Calculated properties

GGA-PBEsol predicts that Heusler ScCu$_2$In (remark: without LO-TO splitting) has a top zone-centre optical mode of 237 cm⁻¹. PET-OMAD-S (machine-learned potential) gives SiC [P3m1] (remark: without LO-TO splitting) a top zone-centre optical mode of 956 cm⁻¹. Measurements on SiC (3C (zinc blende), F-43m) find a highest zone-centre phonon of 797.5 cm⁻¹ (292 K, FTIR reflectance). GGA-PBEsol gives α-Sn [Fd-3m] (+1% biaxial strain in the (001) plane) (remark: without LO-TO splitting) a top zone-centre optical mode of 181 cm⁻¹. In the lab, Sn (alpha (diamond cubic), Fd-3m) shows a highest zone-centre phonon of 196.7 cm⁻¹ (film, 300 K, Raman mapping). PET-OMat-S (machine-learned potential) gives WMo2Pt [P4/mmm] (remark: without LO-TO splitting) a top zone-centre optical mode of 212 cm⁻¹. GGA-PBEsol predicts that antifluorite Mg$_2$Sn (at 0.5 GPa) (remark: without LO-TO splitting) has a top zone-centre optical mode of 220 cm⁻¹. Experiment gives Mg2Sn (antifluorite, Fm-3m) at ambient pressure a highest zone-centre phonon of 221 cm⁻¹ (ceramic, 300 K, Raman spectroscopy). PBE+D3(BJ) predicts that ordered Cd$_{0.5}$Zn$_{0.5}$S [P$\bar{4}$m2] (+2.4% biaxial strain in the (001) plane, other dimensions held) (remark: without LO-TO splitting) has a top zone-centre optical mode of 285 cm⁻¹. PET-MAD-S 1.6 (machine-learned potential) gives hexagonal NbB$_2$ (+2% uniaxial strain along [11-20]) (remark: without LO-TO splitting) a top zone-centre optical mode of 758 cm⁻¹. GGA-PBEsol gives rock-salt TlCl [Fm-3m] (remark: without LO-TO splitting) a top zone-centre optical mode of 77 cm⁻¹. In experiments on TlCl (CsCl type, Pm-3m), the zone-centre TO phonon is 63.02 cm⁻¹. PET-MAD-S 1.6 (machine-learned potential) gives Nb$_3$WAl$_2$C$_2$ [P3m1] (remark: without LO-TO splitting) a top zone-centre optical mode of 621 cm⁻¹. GGA-PBEsol gives TaMo$_2$CN$_2$ [P3m1] (remark: without LO-TO splitting) a top zone-centre optical mode of 704 cm⁻¹. r²SCAN gives Hf$_2$CuAl [P4/mmm] (remark: without LO-TO splitting) a top zone-centre optical mode of 294 cm⁻¹. GGA-PBEsol gives ordered Mg$_{0.5}$Zn$_{0.5}$O [P4/mmm] (+2.4% biaxial strain in the (110) plane) (remark: without LO-TO splitting) a top zone-centre optical mode of 466 cm⁻¹. PET-MAD-S 1.6 (machine-learned potential) predicts that K$_4$ZnAs$_2$ [R$\bar{3}$m] (+2% biaxial strain in the (0001) plane) (remark: without LO-TO splitting) has a top zone-centre optical mode of 334 cm⁻¹. GGA-PBE predicts that ordered Hg$_{0.5}$Zn$_{0.5}$Se [R3m] (remark: without LO-TO splitting) has a top zone-centre optical mode of 197 cm⁻¹. PET-OMAD-S (machine-learned potential) predicts that rutile OsO$_2$ (remark: without LO-TO splitting) has a top zone-centre optical mode of 730 cm⁻¹. As measured, it has a highest zone-centre phonon of 725 cm⁻¹ (single crystal, 295 K, Raman). PET-OMat-S (machine-learned potential) predicts that TiMo$_5$Pt$_2$ [P$\bar{4}$m2] (remark: without LO-TO splitting) has a top zone-centre optical mode of 312 cm⁻¹.